With RS-DDH, we obtain for Mg₂Ga₂O₅ (#194) (cell parameters taken from Mg₂In₂O₅) a computed smallest direct gap of 3.408 eV and a median of the optical transition energies of 9.606 eV. With evGW0@r²SCAN, we obtain for SiAsS3 (C2/m) a computed smallest direct gap of 2.619 eV and a median of the optical transition energies of 5.184 eV. With HSE06, we obtain for NaLiV₂Se₃S (#12) (biaxial ε∥ = +3%, (001) plane) a computed smallest direct gap of 0.711 eV, an elastic strain energy of 13.96 meV/atom and an average in-plane stress (tensile positive) of 4.129 GPa. Calculations on InGaWO₆ (#163) (uniaxial strain ε = -0.5% along [0001]) with SCAN+rVV10 yield a computed smallest direct gap of 3.215 eV. Calculations on NaScTe₂ (#194) with RS-DDH yield a computed smallest direct gap of 1.889 eV. With r2SCAN, we obtain for LuOF (lutetium oxyfluoride) (#166) (cell parameters taken from TbOF) a computed smallest direct gap of 5.450 eV. With HSE06, we obtain for HgMg₂Zn₂SeTe₄ (#8) (biaxial ε∥ = +2%, (010) plane) a computed smallest direct gap of 0.962 eV. Experiment gives unstrained KTaO3 (Pm-3m) a smallest direct gap of 4.15 eV (295 K, spectroscopic ellipsometry). Calculations on cubic KTO (biaxial ε∥ = -1%, (110) plane) with HSE06 yield a computed smallest direct gap of 4.127 eV, an elastic strain energy of 3.723 meV/atom and an average in-plane stress (tensile positive) of -4.485 GPa. Calculations on LaInTeSe (R3m) with mTASK yield a computed smallest direct gap of 2.273 eV. With M06, we obtain for Ag₂ZnSiSSe₃ (#8) (cell parameters taken from Ag₂CdSiSSe₃) a computed smallest direct gap of 1.842 eV. Calculations on CuAlSiTe₄ (#82) (-3% biaxial strain in (001), no Poisson relaxation) with WC yield a computed smallest direct gap of 1.384 eV. With HSE06, we obtain for Sc₂VAsO₈ (#38) (cell parameters taken from Sc₂NbVO₈) a computed smallest direct gap of 4.778 eV. Measurements on unstrained CuScS2 (P3m1) find a smallest direct gap of 2.3 eV (optical absorption). Calculations on CuScS₂ (#115) (cell parameters taken from CuInS₂) with r²SCANh yield a computed smallest direct gap of 2.683 eV and a median of the optical transition energies of 5.400 eV. Calculations on orthorhombic beryllium silicon nitride (+1.5% biaxial strain in (001), no Poisson relaxation) with HSEsol yield a computed smallest direct gap of 6.593 eV. Calculations on BaCaSbH (#186) with HSE06 yield a computed smallest direct gap of 2.267 eV. With r2SCAN, we obtain for Pb₃WO₆ (#225) (pressurized to 3 GPa) a computed smallest direct gap of 0.600 eV.